Calculated properties

Crystal	Symmetry	Case	Method	Remark	Highest Γ-point phonon frequency [cm-1]	experiment
IrMoO5	Amm2	-	PET-OMAD-S (machine-learned potential)	without LO-TO splitting	893	-
monoclinic Pd2Au3	C2/m, no. 12	-	PET-OMat-S (machine-learned potential)	without LO-TO splitting	167	-
rhombohedral AlInO3	R3c, no. 161	-	MACE-MPA-0 (machine-learned potential)	without LO-TO splitting	650	-
BPC2	P2221	-	PET-OMat-S (machine-learned potential)	without LO-TO splitting	1003	-
monoclinic RuCo5Ni	Cm, no. 8	-	SevenNet-l3i5 (machine-learned potential)	without LO-TO splitting	298	-
orthorhombic VGeO4	Cmmm, no. 65	-	DFT-PBEsol	without LO-TO splitting	798	-
orthorhombic Ni2GeSi	Pmc2_1, no. 26	-	DFT-PBEsol	without LO-TO splitting	382	-
rhombohedral BiSbSTe2	R3m, no. 160	-	r2SCAN+rVV10	without LO-TO splitting	206	-
trigonal Zr3CN2	P-3m1, no. 164	-	PET-OMAD-S (machine-learned potential)	without LO-TO splitting	596	-
Mg2Sn2As3	R3m	-	PET-OMAD-S (machine-learned potential)	without LO-TO splitting	207	-
hexagonal Mo3InTe3	P6_3/m, no. 176	-	DFT-PBE	without LO-TO splitting	268	-
monoclinic Ga4N3Cl3	Cm, no. 8	-	MACE-MPA-0+D3(BJ) (machine-learned potential)	without LO-TO splitting	682	-
PtBi2	I4/mmm	-	DFT-PBE	without LO-TO splitting	93	-
orthorhombic PtNiGeSi	Pmc2_1, no. 26	-	DFT-PBEsol	without LO-TO splitting	391	-
orthorhombic Hf4CN	Cmmm, no. 65	-	DFT-PBEsol	without LO-TO splitting	640	-
hexagonal HfTiSbP	P6_3mc, no. 186	-	PET-OMat-S (machine-learned potential)	without LO-TO splitting	380	-
orthorhombic SnSiO4	C222_1, no. 20	-	SevenNet-0 (machine-learned potential)	without LO-TO splitting	1011	-
orthorhombic Hf3TiN2	Amm2, no. 38	-	PET-OMat-S (machine-learned potential)	without LO-TO splitting	547	-
CdHg4Te5	R3m	-	Stillinger-Weber (force field)	without LO-TO splitting	198	Hg0.8Cd0.2Te (alloy, F-43m): highest zone-centre phonon = 152 cm⁻¹ (film, 300 K, far-infrared reflectivity)
orthorhombic Mn2Fe3	Immm, no. 71	-	PET-OMat-S (machine-learned potential)	without LO-TO splitting	260	-
rhombohedral GdEuO2	R3m, no. 160	-	DFT-PBE	without LO-TO splitting	346	-
rhombohedral Al5P4As	R3m, no. 160	-	DFT-PBE	without LO-TO splitting	459	-
YNbO4	P2/c	-	DFT-PBEsol	without LO-TO splitting	795	YNbO4 (M fergusonite (monoclinic), C2/c): highest zone-centre phonon = 832 cm⁻¹ (Raman-active modes only, Raman spectroscopy)
tetragonal PtPdSi	I-4m2, no. 119	-	DFT-PBEsol	without LO-TO splitting	335	-
orthorhombic HfTiB2	Pmn2_1, no. 31	-	PET-OMat-S (machine-learned potential)	without LO-TO splitting	718	-
Co2Cu	I4/mmm	-	SevenNet-l3i5 (machine-learned potential)	without LO-TO splitting	285	-
rhombohedral Ga3P3H2	R3m, no. 160	-	PBE+D3(BJ)	without LO-TO splitting	2363	-
rhombohedral Mg4GaBi	R-3m, no. 166	-	PET-MAD-S 1.6 (machine-learned potential)	without LO-TO splitting	254	-
graphite (C)	P6_3/mmc, no. 194	free-standing 2D crystal, 1-layer-thick film	rev-vdW-DF2	without LO-TO splitting	1562	-
rhombohedral InBP2	R3m, no. 160	-	WC	without LO-TO splitting	721	-
trigonal TaMoN2	P-3m1, no. 164	-	DFT-PBEsol	without LO-TO splitting	606	-
TaNbW2O8	Cmm2	-	PET-OMAD-S (machine-learned potential)	without LO-TO splitting	799	-